When cubic perovskite CaNbO3 (Pm-3m) is calculated with r2SCAN, the average volume per atom is 12.8 Å3/atom.
When ordered Hg0.5Zn0.5S0.375Te0.625 (P3m1, no. 156) (+2.4% uniaxial strain along [1-100]) is calculated with PET-MAD-S 1.6+D3(BJ) (machine-learned potential), the average volume per atom is 28.0 Å3/atom.
We ran MACE-MPA-0 (machine-learned potential) on CaZnC2O6 (R-3) and found that its average volume per atom is 11.2 Å3/atom.
In the lab, HfSiO4 (I41/amd) shows a volume of 10.73 Å³/atom (diffraction). We ran PBEsol on HfSiO4 (hafnium silicate) (F-43m, no. 216) and found that its average volume per atom is 23.1 Å3/atom.
When Fe2MnNi3 (P4/mmm, no. 123) (+1% biaxial strain in the (001) plane) is calculated with PBE (remark: doubtful), the average volume per atom is 11.4 Å3/atom.
When ordered AlAs0.75Sb0.25 (R3m, no. 160) (at 8 GPa) is calculated with LDA, the average volume per atom is 21.6 Å3/atom.
We ran PET-OMat-S (machine-learned potential) on ordered In0.25Ga0.75N (P3m1, no. 156) and found that its average volume per atom is 12.8 Å3/atom.
We ran r2SCAN on MoRu3Si3Zr2 (Amm2, no. 38) and found that its average volume per atom is 15.2 Å3/atom.
We ran PBE on Se2Sn3Te (P-3m1, no. 164) and found that its average volume per atom is 29.3 Å3/atom.
We ran PBEsol+D3(BJ) on AgAuGa2 (Fm-3m, no. 225) and found that its average volume per atom is 16.2 Å3/atom.
We ran PBE on ordered CuIn0.5Al0.5O2 (P-3m1, no. 164) (at 1.5 GPa) and found that its average volume per atom is 12.1 Å3/atom.
When In (I4/mmm) is measured, the volume is 26.14 Å³/atom (diffraction). We ran LDA on In (indium) (I-43d, no. 220) and found that its average volume per atom is 25.0 Å3/atom.
We ran PBE on Al2CaHfO6 (R32, no. 155) and found that its average volume per atom is 10.1 Å3/atom.
We ran PBEsol+U on MgZrO3 (P4mm) and found that its average volume per atom is 13.9 Å3/atom.
When GaO3Sc (R32, no. 155) (-2.4% biaxial strain in the (0001) plane) is calculated with SevenNet-l3i5 (machine-learned potential), the average volume per atom is 10.7 Å3/atom.
We ran PET-MAD-S 1.6 (machine-learned potential) on CuO6Pb2Tl2 (I4/mmm, no. 139) (at 5 GPa) and found that its average volume per atom is 14.1 Å3/atom.
We ran PET-OMat-S (machine-learned potential) on Ru2PtNi (Cmmm) and found that its average volume per atom is 13.6 Å3/atom.
When Fe2PdPt (P4/mmm, no. 123) is calculated with SevenNet-0 (machine-learned potential), the average volume per atom is 13.9 Å3/atom.
When Ag2Au3 (P-3m1, no. 164) is calculated with SevenNet-0 (machine-learned potential), the average volume per atom is 20.5 Å3/atom.
We ran LDA on AlAs3B2 (P-3m1, no. 164) and found that its average volume per atom is 15.8 Å3/atom.
When CdNb2S7Zn (C2, no. 5) is calculated with PBE, the average volume per atom is 24.6 Å3/atom.
We ran PBE+D3(BJ) on MoS2Se2V (P-6m2, no. 187) (-1.5% biaxial strain in the (0001) plane) and found that its average volume per atom is 17.6 Å3/atom.
We ran MACE-MPA-0 (machine-learned potential) on SnSiGe2 (P-4m2) and found that its average volume per atom is 25.0 Å3/atom.
When SiGe (P3m1) (+0.5% uniaxial strain along [1-100]) is calculated with LDA, the average volume per atom is 20.9 Å3/atom.
We ran PET-OMat-S (machine-learned potential) on AuInSbCl (R3m) (at 1.5 GPa) and found that its average volume per atom is 27.7 Å3/atom.
When Ba2BiO6Ta (P2_1/c, no. 14) is calculated with PBEsol, the average volume per atom is 15.4 Å3/atom.
When Mn7O12Rb (Im-3, no. 204) is calculated with PBE+U, the average volume per atom is 10.6 Å3/atom.
When NbMnB4 (Pmmm) is calculated with PBE, the average volume per atom is 8.6 Å3/atom.
When ordered CuIn0.75Al0.25O2 (P2/m, no. 10) (+1% uniaxial strain along [001]) is calculated with PBEsol, the average volume per atom is 12.7 Å3/atom.
We ran PBEsol on AlGaMgO4 (R3m, no. 160) (at 3 GPa) and found that its average volume per atom is 10.2 Å3/atom.
We ran PBE on Pb2TiRuO6 (Pmm2) (-0.8% biaxial strain in the (001) plane) and found that its average volume per atom is 12.6 Å3/atom.
When SnGe2SiO8 (Pm) (-4.5% uniaxial strain along [010]) is calculated with MACE-MPA-0 (machine-learned potential), the average volume per atom is 9.8 Å3/atom.